When trigonal Sc₂GaBN₄ [P3m1, trigonal] (fixed GaAl₂BN₄ cell) is calculated with DFT-PBEsol, the hole mass (harmonic mean over directions) is 0.865 m_e. When orthorhombic HgPbSSe [Pmm2, orthorhombic] is calculated with DFT-r2SCAN, the mean electron mass is 0.25 electron masses. When tetragonal Zr₂CN [P4/mmm, tetragonal] (P4/mmm site ordering, fraction of unlike pairs = 22%) is calculated with PET-OMAD-S (machine-learned potential), the volume is 12.3 Å³ per atom. When monoclinic Ge₂Bi₂Se₂Te₃ [Cm, monoclinic] is calculated with PET-OMat-S (machine-learned potential) (remark: without LO-TO splitting), the top optical phonon is 198 cm⁻¹. We ran PBE+U on Li2CdFeF7 [Ima2] and found that its energy of formation is -2.76 eV per atom. When cubic Co₄HfSc [F4̄3m, cubic] is calculated with DFT-PBEsol, the energy of formation is -0.39 eV per atom. We ran DFT-r2SCAN on a nanosheet of H₂MnO₂ and found that its ionization potential is 2.13 eV. When orthorhombic ScHO₂ [Cmc2₁, orthorhombic] (at p = 2 GPa) is calculated with r2SCAN+D3(BJ), the lowest optical phonon at the zone centre (negative if imaginary) is 171.7 cm⁻¹. When a nanosheet of MoWS₂Se₂ (in-plane strain: +2.25%, biaxial) is calculated with DFT (LDA), the ionization potential is 5.61 eV. We ran PET-OMAD-S (machine-learned potential) on α-PbO2-type SnO₂ and found that its volume is 11.9 Å³ per atom. In experiments on SnO2 (P42/mnm), the volume is 11.92 Å³/atom (diffraction). We ran rigid-ion Morse (force field) on monoclinic ordered Mg₀.₅Zn₀.₅O [Cm, monoclinic] (+4.5% strain along the [010] axis, no transverse cell relaxation) and found that its energy relative to the unstrained cell is 14.41 meV/atom and its uniaxial stress, positive in tension is 8.393 GPa. When monoclinic Ni₆Pd₂Ge₇Si [Pm, monoclinic] (ε_biax = +0.5% in the (001) plane) is calculated with AM05, the density of states within about 0.4 eV of the Fermi level is 0.312 states/eV per atom. We ran DFT-r2SCAN on rhombohedral Sb₂Te₃ [R3̄m, rhombohedral] (at p = 8 GPa) and found that its computed band gap is 0.00 eV. In the lab, Sb2Te3 (R-3m) at ambient pressure shows a band gap of 0.3 eV (300 K). We ran RPBE on C11b Cr2Al [I4/mmm] (-1% uniaxial strain along [110]) and found that its density of states within about 0.2 eV of the Fermi level is 0.895 states/eV per atom, its mean Fermi velocity is 2.593 10⁵ m/s, its energy relative to the unstrained cell is 1.238 meV/atom and its uniaxial stress, positive in tension is -2.907 GPa. We ran SCAN on TiSiO4 [P2] (-1.2% uniaxial strain along [010]) (remark: doubtful) and found that its hole mass (harmonic mean over directions) is 2.140 m_e. We ran DFT-PBE on cubic KCs₂SbI₆ [Fm3̄m, cubic] and found that its mean electron mass is 0.40 electron masses. When tetragonal TiPbO₃ [P4mm, tetragonal] is calculated with GW (G0W0 from PBE), the computed band gap is 3.57 eV. We ran DFT-PBEsol on hexagonal CoMnGe [P6₃/mmc, hexagonal] (ε_biax = +1% in the (0001) plane) and found that its volume is 11.9 Å³ per atom. When hexagonal PbC₇ [P6̄m2, hexagonal] is calculated with GFN1-xTB (tight binding) (remark: doubtful: it relaxed to a cell whose proportions differ from the given one's by over 8%), the volume is 12.4 Å³ per atom. When MoPt2-type Ni₂V (uniaxial [010] strain of -1%) is calculated with MACE-MPA-0 (machine-learned potential), the energy relative to the unstrained cell is 0.407 meV/atom and the uniaxial stress, positive in tension is -1.089 GPa. We ran PBE+D3(BJ) on tetragonal Sn₂LaKO₆ [P4/mmm, tetragonal] (uniaxial [001] strain of -2%) and found that its mean electron mass is 0.22 electron masses. We ran DFT-PBE on trigonal CeSrO₃ [P3m1, trigonal] (ε_biax = +1.6% in the (0001) plane) (remark: without LO-TO splitting) and found that its top optical phonon is 498 cm⁻¹. When rhombohedral ordered Sc₀.₇₅In₀.₂₅N [R3̄m, rhombohedral] ((0001)-plane biaxial strain: +1.6%, cell clamped out of plane) is calculated with DFT-PBE, the mean electron mass is 0.45 electron masses. We ran DFT-PBEsol on triclinic Al₃Sc₂CuO₈ [P1, triclinic] (remark: doubtful: it includes the strain energy of another functional's geometry) and found that its energy of formation is -2.95 eV per atom. We ran DFT-r2SCAN on pyrophanite (TiMnO₃) (remark: not the ground state) and found that its density is 4.635 g/cm³, its mean distance to the nearest neighbour is 1.930 Å, its lattice constant a is 5.139 Å, its lattice constant c is 14.17 Å and its mean distance from the Mn site to its 6 nearest neighbours is 2.173 Å. Experimentally, it has a density of 4.54 g/cm³ (pyrophanite, specific gravity of mineral) and a = 5.155, c = 14.18 Å (pyrophanite, ilmenite type, 298 K, X-ray diffraction). When trigonal AuAg₃I₄ [P3m1, trigonal] (ε_biax = -1.5% in the (0001) plane) is calculated with GFN1-xTB (tight binding) (remark: doubtful: it relaxed to a cell whose proportions differ from the given one's by over 8%), the volume is 32.8 Å³ per atom. We ran DFT-PBEsol on BaPbHf2S6 [P4/mmm] (remark: doubtful) and found that its hole mass (harmonic mean over directions) is 0.634 m_e. We ran MACE-MPA-0 (machine-learned potential) on cubic SrHfO3 [Pm-3m] (at 4.5 GPa) and found that its volume is 13.8 Å³ per atom. When cubic K₂TeI₆ [Fm3̄m, cubic] is calculated with MS2, the computed smallest direct gap is 1.726 eV. When rhombohedral ordered Hf₀.₅Zr₀.₅O₂ [R3̄m, rhombohedral] is calculated with DFT-r2SCAN, the mean electron mass is 0.96 electron masses. We ran vdW-DF-C09 on Hf2ZrSnO8 [P1] (+2.4% uniaxial strain along [001], other dimensions held) and found that its energy relative to the unstrained cell is 6.325 meV/atom and its uniaxial stress, positive in tension is 6.992 GPa. When monoclinic CrAuO₂ [C2/m, monoclinic] is calculated with DFT (LDA), the bulk modulus is 196 GPa.